Calculations on spinel MgV2O4 (space group Fd-3m) (+1.6% uniaxial strain along [001], other dimensions held) with LDA (remark: not the ground state) yield a net magnetization of 0.56 μB/atom.
With PBEsol, we obtain for Cd1 Mg3 S2 Te2 (space group Pm, #6) (biaxial ε_∥ = -0.75%, (001) plane) an energy relative to the unstrained structure of 0.765 meV/atom and a mean in-plane stress σ_∥ (positive = tensile) of -0.588 GPa.
Calculations on ordered Mg₀.₅Cd₀.₅Te (space group R3m, #160) (-3% [0001] uniaxial strain) with BEEF-vdW yield a calculated smallest direct gap of 1.180 eV.
Calculations on Cu2 Hf1 Si2 (space group I4/mmm, #139) with SevenNet-0 (machine-learned potential) yield a lowest zone-center optical phonon frequency (negative if imaginary) of 91.51 cm-1.
Calculations on Cr2 Mn1 Ta1 (space group F-43m, #216) with MACE-MPA-0 (machine-learned potential) yield a bulk elastic modulus of 210 GPa.
With PET-OMAD-S (machine-learned potential), we obtain for Pd1 Sb2 (space group Pnnm, #58) (+2.4% [010] uniaxial strain) (remark: without LO-TO splitting) a highest-frequency Γ mode without LO–TO splitting of 196 cm-1.
Calculations on Al2 Au3 Pd1 Zr2 (space group P3m1, #156) with r2SCAN+SOC yield a DOS within ~0.2 eV of E_F of 0.499 states/eV per atom.
With PBEsol, we obtain for Zr₂InC MAX phase a DOS within ~0.2 eV of E_F of 0.283 states/eV per atom.
Calculations on Bi1 O6 Sr2 Ta1 (space group R-3, #148) with PBEsol yield a Debye temperature derived from elastic moduli of 313.8 K.
Calculations on Mo1 S1 Se1 (space group P2₁/m, #11) with PBEsol+DMFT yield a largest screened d-shell local moment in the paramagnetic phase of 0.009 μB, a max. instantaneous d moment of 1.721 μB and a m*/m_band of 1.056.
With HSE06, we obtain for NbS (space group P-6m2) (-2% biaxial strain in the (10-10) plane) a lowest zone-center optical phonon frequency (negative if imaginary) of 390.9 cm-1.
With PET-OMat-S (machine-learned potential), we obtain for Cr2 Zn1 (space group I4/mmm, #139) (remark: not the ground state) a mean atomic volume of 12.8 A^3/atom.
With r2SCAN, we obtain for Ag1 Cu2 In1 Se4 (space group I-42m, #121) a ρ of 5.826 g/cm³, a mean nearest-neighbour (NN) spacing of 2.441 Å, a cell parameter a of 5.764 Å, a cell length c of 11.42 Å and a mean bond length between the Cu site and its 4 nearest neighbours of 2.389 Å.
With HSE06+BSE, we obtain for Na3 O3 Y1 (space group Pm-3m, #221) an index of refraction n at a wavelength of 589 nm accounting for electron-hole attraction of 2.020.
With GAM, we obtain for F6 Fe1 Li1 (space group P312, #149) (cell parameters taken from LiRuF₆) a net magnetization of 0.38 μB/atom.
With HISS, we obtain for Hf2 Mg2 Pd1 (space group I4/mmm, #139) a calculated E_gap of 0.00 eV.
With HSEsol+SOC, we obtain for Mo1 W5 (space group P-3m1, #164) (cell parameters taken from Ta₅Mo) a DOS within ~0.2 eV of E_F of 0.299 states/eV per atom.
Calculations on Ba1 Pt1 Sn3 (space group I4mm, #107) with r2SCAN yield a mean atomic volume of 27.1 A^3/atom.
Calculations on ordered In₀.₅Al₀.₅P (space group P3m1, #156) (-2.25% [0001] uniaxial strain) with GW (G0W0@r2SCAN) yield a calculated smallest direct gap of 2.505 eV. Experiment gives In0.5Al0.5P (alloy, F-43m) a smallest direct gap of 2.61 eV (film, 6e+17 carriers per cm³, p-type cladding layer in laser structure, photoreflectance).
With HSE06, we obtain for F8 O1 W2 (space group C2/m, #12) (biaxial ε_∥ = +3.6%, (001) plane) a calculated smallest direct gap of 1.213 eV.
With PBEsol, we obtain for ikunolite (Bi₄S₃) (space group R-3m, #166) a ρ of 8.081 g/cm³, a mean nearest-neighbour (NN) spacing of 2.868 Å, a cell parameter a of 4.156 Å, a cell length c of 38.42 Å and an average S-site bond length (first coordination sphere) of 2.865 Å. Experimentally, it has a density of 7.97 g/cm³ (ikunolite) and a = 4.15, c = 39.19 Å (ikunolite, natural mineral, about 8% of S replaced by Se).
With rVV10, we obtain for Hf1 Se3 Te3 Zr2 (space group P3m1, #156) a lowest zone-center optical phonon frequency (negative if imaginary) of 19.03 cm-1.
With r2SCAN+D3(BJ)-ATM, we obtain for Ca1 F6 Hg1 Sr1 (space group Imm2, #44) a static k value of 8.2.
Calculations on zircon-type CaCrO₄ with PET-MAD-S 1.6 (machine-learned potential) yield a mean atomic volume of 13.6 A^3/atom. In experiments on it, the volume is 13.89 Å³/atom (diffraction).